When Ca5Mg3Si4 [#215] is calculated with r2SCANh, the computed electronic band gap is 1.3 eV. We ran LDA on BaTiN2 [#129] and found that its computed electronic band gap is 0.6 eV. When NbPd4 [I4/m] (-1% biaxial strain in the (001) plane) is calculated with HSE06, the computed electronic band gap is 0.0 eV. We ran HSE06 on TaNi2Cu [I4/mmm] and found that its computed electronic band gap is 0.0 eV. We ran HSE06+D3(BJ) on H4SnP2F2 [#12] (under biaxial strain of -3% in the (001) plane) and found that its computed electronic band gap is 2.4 eV. When InGa3P2Sb2 [Pm] (-3% uniaxial strain along [100]) is calculated with PBEsol+D3(BJ), the computed electronic band gap is 0.0 eV. We ran HSE12s on Mg5ZnTe6 [#162] and found that its computed electronic band gap is 0.5 eV. We ran PBEsol0+SOC on Mg2Zn2STe3 [#25] (at the lattice parameters of Mg2Cd2STe3) and found that its computed electronic band gap is 2.3 eV. We ran GW (G0W0@r2SCAN) on Na3HF2 [Immm] (-1.6% uniaxial strain along [001]) and found that its computed electronic band gap is 8.6 eV. When YTaO4 (C2/c) is measured, the band gap is 5.0 eV (transmittance). When fergusonite yttrium tantalate [#15] is calculated with PBEsol, the computed electronic band gap is 4.0 eV. When LaIrPt [#187] (at the lattice parameters of LaIrNi) is calculated with HSE06, the computed electronic band gap is 0.0 eV. When ScBi2SbS6 [#1] is calculated with evGW@r2SCAN, the computed electronic band gap is 2.9 eV. When NbRh2Zn [#225] is calculated with HSEsol+SOC, the computed electronic band gap is 0.0 eV. When La2SeF2Cl2 [#166] (+2.4% strain along [1-100], no Poisson relaxation) is calculated with DD-r2SCANH+SOC, the computed electronic band gap is 4.6 eV. When Mg2Cd5Se7 [#160] is calculated with vdW-DF-cx, the computed electronic band gap is 1.0 eV. We ran r2SCAN+SOC on RbK3Na2P2 [P3m1] (on the lattice of RbK3Na2As2) and found that its computed electronic band gap is 0.6 eV. We ran PBEsol+D3(BJ) on kesterite BeCu2SnSe4 (remark: doubtful: the gap is so narrow that the bands may be crossed or inverted) and found that its computed electronic band gap is 0.1 eV. We ran r²SCAN on Al5N2As3 [#160] (under 3 GPa pressure) and found that its computed electronic band gap is 0.0 eV. When Cd2N2Se3S3 [#1] is calculated with r²SCAN, the computed electronic band gap is 0.0 eV. We ran HSE06 on RuAlCl6 [#166] (remark: not the ground state) and found that its computed electronic band gap is 2.2 eV. When In4SnO8 [#12] (-2.4% uniaxial strain parallel to [001]) is calculated with DD-RSH-CAM, the computed electronic band gap is 4.1 eV. Experimentally, unstrained WP2 (Cmc21) has a band gap of 0 eV (a metal, no gap). We ran HISS on orthorhombic tungsten diphosphide ((001) biaxial strain, ε_∥ = +2%, ε_⊥ = 0) and found that its computed electronic band gap is 0.0 eV. When NiRhF6 [R-3] (+2.4% biaxial strain in the (0001) plane) is calculated with MS0, the computed electronic band gap is 0.6 eV. Measurements on GeS2 (phase not stated) find a band gap of 3.4 eV. We ran rev-vdW-DF2 on GeS2 (germanium disulfide) [#137] and found that its computed electronic band gap is 0.9 eV.